Formula	Space group	Case	Functional	Remark	Result	experiment
cubic Si	#206	at a pressure of 4.5 GPa	LDA	-	theoretical bandgap energy 0.00 eV	Si (Ia-3) at ambient pressure: band gap = 0.03 eV (far-infrared transmission)
1T-NbS₂	#164	-	BEEF-vdW	-	mean density of states in a window of roughly ±0.4 eV centred on E_F 0.536 states/eV per atom	-
tetragonal ordered GaP₀.₄As₀.₆	#119	-	r²SCAN	-	lowest optical-branch frequency at the BZ center (negative for an imaginary mode) 67.01 cm⁻¹; directionally averaged lattice thermal conductivity κ_L at room temperature 31.75 W/(m·K); lattice thermal conductivity perpendicular to the c axis at room temperature 36.70 W/(m·K); mean κ_lat of the monoisotopic crystal at room temperature 32.53 W/(m·K)	-
cubic IrLiIn₂	#225	-	PBEsol+SOC	-	theoretical bandgap energy 0.00 eV	-
tetragonal CaPbO₂S	#99	-	GGA-PBEsol	without LO-TO splitting	highest Γ-point phonon frequency 478 cm⁻¹	-
trigonal MgCdZnO₃	#156	(0001) in-plane biaxial strain of -1%	r²SCAN	-	directionally averaged lattice thermal conductivity κ_L at room temperature 16.79 W/(m·K); lattice thermal conductivity perpendicular to the c axis at room temperature 21.27 W/(m·K); c-axis κ_lat at room temperature 7.827 W/(m·K); mean κ_lat of the monoisotopic crystal at room temperature 17.91 W/(m·K)	-
Y2SSeH2	P-3m1	-	vdW-DF3-opt2	-	K_0 91 GPa	-
beta-MoNi₄	-	-	SCAN+rVV10	-	mean density of states in a window of roughly ±0.2 eV centred on E_F 0.945 states/eV per atom	-
cubic Mg₄Au₄GaHg₃	#215	-	HSE	-	theoretical bandgap energy 0.00 eV	-
rhombohedral Pt₃Pd₅	#166	in the Pt₃Ag₅ lattice	LDA	-	theoretical bandgap energy 0.00 eV	-
tetragonal Mo₄CoP	#97	in the Ta₄CoP lattice	HISS	-	theoretical bandgap energy 0.00 eV	-
hexagonal Zr₂S	#194	+0.75% strain applied along the [0001] axis	r²SCAN	-	mean density of states in a window of roughly ±0.2 eV centred on E_F 0.405 states/eV per atom; strain energy per atom 0.845 meV/atom; uniaxial stress (+ tensile, − compressive) 1.642 GPa	-
hexagonal Al₃P₂As	#186	-	GGA-PBEsol	-	static dielectric constant 10.9	-
LiBaSeH	P4/nmm	-	r2SCAN+D4	-	static dielectric constant 35.5	-
monoclinic Pd₁₀ZnAg	#12	-	HSE	-	formation energy -0.18 eV/atom	-
monoclinic LuTaSe₄	#13	-1% strain applied along the [010] axis	r²SCAN	-	lowest optical-branch frequency at the BZ center (negative for an imaginary mode) 52.91 cm⁻¹	-
rhombohedral Al₃BSb₄	#160	-	LDA+SOC	-	mean density of states in a window of roughly ±0.2 eV centred on E_F 0.030 states/eV per atom	-
hexagonal Ti₂Cu₃Ag	#187	-	PET-OMAD-S (machine-learned potential)	-	modulus of rigidity (Hill average) 48.47 GPa; VRH Young's modulus 129.9 GPa; highest Gamma-point phonon wavenumber of the calculated cell 282.5 cm⁻¹; mixing enthalpy with respect to P6/mmm TiCu₂ and P6/mmm TiAg₂ 34.37 meV/atom; Poisson's ratio ν_H in the Hill approximation 0.340; longitudinal sound velocity v_l (polycrystalline) 5.011 km s⁻¹	-
cubic LiScAuAl	#216	-	rev-vdW-DF2	-	harmonic average of the effective mass of holes over crystal directions 0.423 mₑ; modulus of rigidity (Hill average) 58.33 GPa; VRH Young's modulus 145.2 GPa; elastic constant C11 138.2 GPa; elastic constant C12 72.91 GPa	-
orthorhombic WGa₂	#63	in the WAl₂ lattice	GGA-PBEsol	-	mean density of states in a window of roughly ±0.2 eV centred on E_F 0.258 states/eV per atom	-
tetragonal GeS₂	#122	(001) in-plane biaxial strain of +3%	HSE	-	volume 25.4 Å^3/atom	unstrained GeS2 (I-42d): volume = 22.88 Å³/atom (diffraction)
rhombohedral ordered In₀.₂Ga₀.₄Al₀.₄P	#160	-	GGA-PBEsol	without LO-TO splitting	highest Γ-point phonon frequency 452 cm⁻¹	-
rhombohedral VO	#166	-	rev-vdW-DF2	-	volume 8.8 Å^3/atom	VO (Fm-3m): volume = 8.57 Å³/atom (diffraction)
Sr2Ir	Fm-3m	-	r²SCAN	-	theoretical bandgap energy 0.00 eV	-